Crystal & Space group & Case & measured & Functional & Result \\
\hline
LiCuS & P4/nmm & - & - & HSEsol & net moment 0.0 μB/atom \\
CsNaSiO3 & R3m & - & - & r2SCAN meta-GGA & net moment 0.0 μB/atom \\
Cs$_{2}$Cr$_{2}$Cl$_{5}$F & Cc, no. 9 & transition: Néel & - & r²SCAN+U+rVV10 fit to orders, mean field & mean-field Néel temperature by the fit to orders 170 K \\
CuFeS$_{2}$ (copper iron sulfide) & F$\bar{4}$3m, no. 216 & - & CuFeS2 (I-42d): band gap = 0.53 eV & r2SCAN meta-GGA & calculated band gap 0.0 eV \\
CeTe (cerium monotelluride) & Cmcm, no. 63 & - & - & DFT (PBE) & net moment 0.8 μB/atom \\
Cs$_{2}$FeF$_{6}$ & I4/mmm, no. 139 & - & - & DFT (PBE) & largest atomic moment 2.99 μB; magnetisation 0.24 T; lead of parallel spins over the best other order 0.0 meV per magnetic atom \\
Li$_{2}$AuBi & F$\bar{4}$3m, no. 216 & - & volume = 18.38 Å³/atom (diffraction) & r2SCAN meta-GGA & volume 19 Å³/atom \\
CeMgF$_{6}$ & P2$_{1}$/c, no. 14 & - & - & r²SCAN+U, harmonic & lowest optical phonon at Γ (negative if imaginary) by r2SCAN+U 46 cm⁻¹; highest phonon at Γ without the LO shift by r2SCAN+U 579 cm⁻¹; lowest phonon among the waves that double the cell (negative if imaginary) by r2SCAN+U 33 cm⁻¹; most imaginary phonon (negative, or 0 if there is none) by r2SCAN+U 0 cm⁻¹; top of the phonon spectrum by r2SCAN+U 598 cm⁻¹; mean phonon frequency by r2SCAN+U 253 cm⁻¹ \\
B2 cobalt aluminide & Pm$\bar{3}$m, no. 221 & - & - & DFT-LDA & repulsion by spin fluctuations μₛ 0.30 \\
Bi$_{2}$CdS$_{4}$ & C2/m, no. 12 & - & - & r2SCAN meta-GGA & electronic permittivity by r2SCAN 10.26 \\
NaAgMoO$_{4}$ & C2/m, no. 12 & - & - & r2SCAN meta-GGA & volume 15 Å³/atom \\
KBF4 & Ama2 & - & KBF4 (Pnma): density = 2.505 g/cm³ (293 K) & DFT (PBE) & density 2.07 g/cm³; energy above competing phases 8 meV/atom; cohesive energy 4.98 eV/atom \\